Calculated properties

formula; space group; case; theory; remark; result; expt.
La2CdZnSbPO2; I2_12_12_1, No. 24; -; r²SCAN; -; calculated band gap 0.97 eV; -
SrAuP; P-6m2; (11-20) surface, 6.4 Å film; DFT-LDA; -; work function 3.59 eV; -
UAs2(1 0 0); P4/nmm, No. 129; t_film = 9.8 Å; GGA-PBEsol; -; "density of states within about 0.2 eV of the Fermi level 1.925 states/eV per atom; spin polarisation near the Fermi level 78.55 %; largest spin moment on one atom 1.764 μB"; -
Ba4In2TeSe7; P1, No. 1; -; GGA-PBEsol; doubtful: the cell and its end members may not have kept one structure; energy of mixing from Ba2InTe4 and Ba2InSe4 in the P21/m structure -5.224 meV/atom; -
TiNiGe2(1 0 0); P4/nmm, No. 129; t_film = 7.4 Å; HSE03; doubtful: it includes the strain energy of another functional's geometry; surface energy 1.74 J/m2; -
Ru3PtPd2Si3; Pm, No. 6; neutral Si on the Pd site (3-fold site), cell size N_atoms = 36; HSE; doubtful: the cell, or its vacuum, may be too small for this result; density of states within about 0.4 eV of the Fermi level 0.403 states/eV per atom; -
HfTeSCl2; Cm, No. 8; -; DFT-LDA; -; electron effective mass 0.46 m_e; -
SnGe; P-6m2, No. 187; -; r²SCAN; -; "lattice constant a 4.323 Å; lattice constant c 21.39 Å"; -
Zn2TaN3; Cmc2_1, No. 36; -; HSE; -; calculated band gap 3.61 eV; Zn2TaN3 (alloy, P63mc): band gap = 2.4 eV (film, UV-Vis absorption)
Cu2SnS3; Imm2, No. 44; -; GGA-PBEsol; -; calculated band gap 0.00 eV; -
LuFe4B; P6/mmm, No. 191; -; v2-sregTM; -; "density of states within about 0.4 eV of the Fermi level 0.621 states/eV per atom; spin polarisation near the Fermi level -30.47 %; largest spin moment on one atom 2.500 μB"; -
Cs2ThI6; P-3m1, No. 164; -; GGA-PBEsol; -; volume 46.1 Å³/atom; -
NiCu4(1 0 1); I4/mmm, No. 139; t_film = 5.0 Å; r²SCAN; -; "mean distance to the nearest neighbour 2.399 Å; distance between the film's outermost nuclei 4.437 Å; shortest distance between two atoms 2.343 Å"; -
Ca3ZnN; Pm-3m, No. 221; -; HSE12s; -; bulk modulus 50 GPa; -
Ta2NbC3; P-3m1, No. 164; neutral C-site vacancy (site 3 of 3), cell size N_atoms = 48; optB88-vdW; -; density of states within about 0.4 eV of the Fermi level 0.344 states/eV per atom; -
LuAgTe2(1 0 0); P-42_1m, No. 113; t_film = 13.7 Å; WC; doubtful: it includes the strain energy of another functional's geometry; surface energy 0.54 J/m2; -
YRuZn2; I4/mmm; neutral Ru vacancy, 32-atom cell; r²SCAN; -; "mean outward shift of the defect site's first shell of neighbours 0.034 Å; largest shift of a host atom 0.073 Å"; -
Rh4CuAl3; Pmmm, No. 47; neutral Cu on the Al site (14-fold site), cell size N_atoms = 32; GGA-PBEsol; -; density of states within about 0.4 eV of the Fermi level 0.483 states/eV per atom; -
Nb5Ga2Sb; I4/mcm, No. 140; neutral Nb on the Sb site, cell size N_atoms = 32; r²SCAN; -; "mean outward shift of the defect site's first shell of neighbours -0.038 Å; largest shift of a host atom 0.059 Å"; -
BaCdBiF(1 0 0); P4/nmm, No. 129; t_film = 6.9 Å; HSE; -; surface energy 0.48 J/m2; -
Hf2CBi; P63/mmc; (11-20) surface, 6.8 Å film; r²SCAN; -; "mean distance to the nearest neighbour 2.398 Å; distance between the film's outermost nuclei 5.850 Å; shortest distance between two atoms 2.174 Å"; -
CuGe3As4; Pmn2_1, No. 31; -; PET-OMat-S (machine-learned potential); -; lowest optical phonon at the zone centre (negative if imaginary) 50.19 cm⁻¹; -
HfVZrCrN4; Pmm2; -; r2SCAN+rVV10; -; volume 10.5 Å³/atom; -
FrNa2AsS4(1 0 0); I-42m, No. 121; t_film = 14.4 Å; GGA-PBEsol; -; electron affinity 3.72 eV; -